First-principles data

Compound  Space group  Case  Method  Remark  Result  measured
AlB2-type NbB₂  -  -  HSE06  -  energy of formation -0.81 eV/atom  formation enthalpy -59 kcal/mol, or -0.853 eV/atom (298 K)
hauerite (MnS2)  Pa-3  -  LDA  -  volume 13.1 Å³/atom  volume 18.76 Å³/atom (diffraction)
PdCrO₂ delafossite  -  -  revPBE+D3  -  bulk modulus 174 GPa  -
GaSb-I  -  -  AM05  -  elastic constant C33 79.4 GPa; elastic constant C44 40.0 GPa; elastic constant C66 40.0 GPa  C44 43.22 GPa (single crystal, 300 K)
tetragonal BaLa₂ZnO₅  I4/mcm  -  r2SCAN0  -  electronic permittivity 3.98  -
tetragonal SrC₂  I4/mmm  -  r2SCAN0  -  volume 19.0 Å³/atom  volume 19.09 Å³/atom (diffraction)
cubic KTaO₃  -  -  BEEF-vdW  -  elastic constant C33 400 GPa; elastic constant C44 100 GPa; elastic constant C66 100 GPa  C44 99 GPa (cubic perovskite, single crystal, Brillouin scattering)
B3 AlSb  -  -  PBE0  -  static permittivity 11.0  static permittivity 11 (zincblende)
hexagonal CaZnOS  P6₃mc  based on the r2SCAN crystal structure  B3LYP  -  computed least direct gap 4.41 eV  band gap 3.7 eV (experimental value quoted from Sambrook et al. 2007)
Ba3MgSb2O9  P63/mmc  -  PBE+D3  of the electrons alone, at long wavelengths  refractive index 2.00; birefringence 0.0364  -
orthorhombic Ba₂BiInS₅  Cmc2₁  structure from r2SCAN with the rVV10 vdW correction  G0W0 from r2SCAN  -  computed least direct gap 3.05 eV  -
L12 ScRh₃  -  -  BEEF-vdW, with its ensemble's spread  -  energy of formation -0.63 eV/atom  formation enthalpy -206.8 kJ/mol (powder, direct synthesis calorimetry)